1. InAu3Ag in P-1: MS-PBEl (remark: doubtful: it includes the strain energy of another functional's geometry) formation enthalpy -0.09 eV atom⁻¹
2. RuMnSc10 in P-1: r2SCAN (remark: doubtful: it includes the strain energy of another functional's geometry) formation enthalpy -0.05 eV atom⁻¹
3. Co4Ta3Ge2Si2 in Immm: MACE-MPA-0 (machine-learned potential) formation enthalpy -0.46 eV atom⁻¹
4. Al4Ni3Rh in P4/mmm: r2SCAN formation enthalpy -0.78 eV atom⁻¹
5. Cs2NaP in P63/mmc: r2SCAN formation enthalpy -0.36 eV atom⁻¹
6. δ′-dititanium nitride: MS-PBEl formation enthalpy -1.27 eV atom⁻¹; vs experiment: Ti2N (P42/mnm): formation enthalpy -397.4 kJ/mol (handbook value quoted as experimental)
7. Cu2Nb in Fd-3m: PET-OMat-S (machine-learned potential) formation enthalpy 0.10 eV atom⁻¹
8. TaNb2W4Ti in R-3m: LDA (remark: doubtful: it includes the strain energy of another functional's geometry) formation enthalpy -0.05 eV atom⁻¹
9. TiNi3 in Pmmn: vdW-DF-cx formation enthalpy -0.46 eV atom⁻¹; vs experiment: TiNi3 (P63/mmc): formation enthalpy -168.8 kJ/mol, or -0.4374 eV/atom (298 K, direct synthesis calorimetry)
10. Al4Ga3InAs8 in R3m: r2SCAN formation enthalpy -0.52 eV atom⁻¹
11. VCsCl6 in C2/m: MS-B86bl (remark: doubtful: it relaxed to a cell whose proportions differ from the given one's by over 8%) formation enthalpy -1.22 eV atom⁻¹
12. SnPb2ZnS4 in C2/m: PET-OMat-S (machine-learned potential) (remark: doubtful: it relaxed to a cell whose proportions differ from the given one's by over 8%) formation enthalpy -0.48 eV atom⁻¹